PBEsol0 run on Al2S3 (space group C2/m) finished: theoretical smallest direct gap = 3.373 eV [experimental value: Al2S3 (P61): band gap 4.1 eV]
PET-MAD-S 1.6 (machine-learned potential) run on trigonal Cs2KAt3 (space group P-3m1) (remark: doubtful: it relaxed to a cell whose proportions differ from the given one's by over 8%) finished: shear modulus (Hill average) = 2.86 GPa, Young's modulus (Hill average) = 7.65 GPa, elastic constant C11 = 10.75 GPa, elastic constant C12 = 4.34 GPa, elastic constant C13 = 7.80 GPa, elastic constant C33 = 13.38 GPa
vdW-DF2 run on trigonal Sc2AgGa3 (space group P3m1) finished: formation energy = -0.37 eV per atom
DFT-r2SCAN run on NaAlSe2 (space group C2), -2.4% uniaxial strain along [010] finished: volume = 36.3 Å³ per atom [experimental value: unstrained NaAlSe2 (C2/c): volume 24.88 Å³/atom (diffraction)]